Computed values

## cubic ZrN
r2SCAN+SOC results
volume: 12 Å3/atom
experiment: volume = 11.99 Å³/atom (diffraction)

## cubic CaSiO3 perovskite (No. 221)
GAM results
formation energy from the elements: -2.4 eV per atom
experiment: CaSiO3 (P-1): formation enthalpy = -3.389 eV/atom (298 K, Kubaschewski's thermochemical tables)

## orthorhombic Li2PbO3 (No. 36), on the lattice of Li2GeO3
HSE06@PBE results
theoretical minimum direct band gap: 2.368 eV

## ZrPt2S2Se4 (Cm)
r2SCAN+D3(BJ) results
formation energy from the elements: -0.8 eV per atom

## trigonal RuPdCo (No. 156)
DFT (PBEsol) results
crystal density: 11.38 g/cm³
average distance from each atom to its closest neighbor: 2.561 Å
lattice parameter a: 2.672 Å
unit cell dimension c: 12.57 Å
mean bond length between the Pd site and its 12 nearest neighbours: 2.652 Å

## orthorhombic CaAg4P2 (No. 65)
DFT (PBEsol) results
DOS within ~0.2 eV of EF: 0.247 states/eV per atom

## Cs2InCrCl6 (Fm-3m)
HSE06 hybrid DFT results
remark: not the ground state
electron band mass: 0.49 m0

## orthorhombic CoIn2 (No. 70)
HISS results
theoretical band gap Eg: 0.0 eV

## Al6MoO12 (R-3)
r2SCAN meta-GGA results
elastic tensor component C33: 365.4 GPa
elastic tensor component C44: 151.6 GPa
isotropic Poisson ratio (VRH): 0.280
longitudinal sound velocity vl (polycrystalline): 9.619 km/s
isotropic aggregate VS: 5.315 km/s
Debye temperature (elastic): 846.9 K

## cubic Ag15P4S16Cl3 (No. 220), -1.5% biaxial strain in the (110) plane
PET-OMAD-S (machine-learned potential) results
remark: doubtful: the cells may differ in a second way, such as a distortion that only some of them made, so their differences needn't come from the stated change
E(ε) − E(0): 0.420 meV per atom
average in-plane stress (σxx + σyy)/2 (tensile > 0): -0.413 GPa

## orthorhombic Hf3Co2Pt2Si5 (No. 25)
r2SCAN meta-GGA results
volume: 16 Å3/atom

## trigonal NbWMn4 (No. 164), +2% biaxial strain in the (0001) plane
DFT (PBEsol) results
remark: doubtful: the average over energy may be far from the value at the Fermi level itself, and can even change the other way
DOS within ~0.4 eV of EF: 1.418 states/eV per atom